Calculated properties

formula; space group; system; method; remark; heat of formation [eV per atom]; experiment
Pt5B2; C2/c; -; GAM; doubtful: it includes the strain energy of another functional's geometry; -0.17; -
RuPdGa2; P4/mmm; -; r2SCAN+SOC; -; -0.51; -
Nb3VB4; Cm; -; GGA-PBEsol; -; -0.82; -
PdIn; C2/m; -; GGA-PBEsol; -; -0.53; PdIn (Pm-3m): formation enthalpy = -122.8 kJ/mol (powder, 320 K, liquid-tin solution calorimetry)
SrMoF6; R-3; -; r²SCAN; -; -3.26; -
Ti3Se2S3Te; P1; -; rev-vdW-DF2; -; -1.24; -
Sn4Ge3C; Cm; -; GGA-PBEsol; -; 0.33; -
RbSe; P-62m; -; HSE; -; -1.04; -
SrZn2F6; C2/m; -; r²SCAN; -; -3.11; -
CaY2Se4; Imma; -; LDA; doubtful: it includes the strain energy of another functional's geometry; -1.96; -
Zr3NO; R-3; -; HSE; doubtful: it includes the strain energy of another functional's geometry; -1.87; -
Hf3TiS4Se4; Pm; 2D form, 1 layer; r2SCAN+D3(BJ); -; -1.56; -
Hf6RuS; P-1; -; PET-OMat-S (machine-learned potential); -; -0.41; -
Pd2AgZn6; P-62m; -; vdW-DF-C09; doubtful: it includes the strain energy of another functional's geometry; -0.24; -
CsRb3Mg4P4; I4mm; -; HSE; -; -0.69; -
KCN6O2; P-1; -; HSE; doubtful; 0.05; -